HSE06 gives the (100) surface plane of Ga2RuCa (Pnma) (11.0 Å thick film) a calculated band gap Eg of 0.00 eV.
sX-LDA predicts that BiSeBr (P3m1) has a calculated Eg^dir of 1.745 eV and an orientationally averaged effective hole mass (harmonic average) of 0.977 mₑ. Measurements on BiSeBr (Pnma) find a smallest direct gap of 1.54 eV (film, room-temperature photoluminescence peak).
PBEsol predicts that the (110) surface plane of fergusonite NbLaO4 (14.6 Å thick film) has a surface energy per unit area of 0.98 J m-2.
HSE06 gives LuPtSn (P31m) a N(E) within ~0.4 eV of EF of 0.280 states/eV per atom.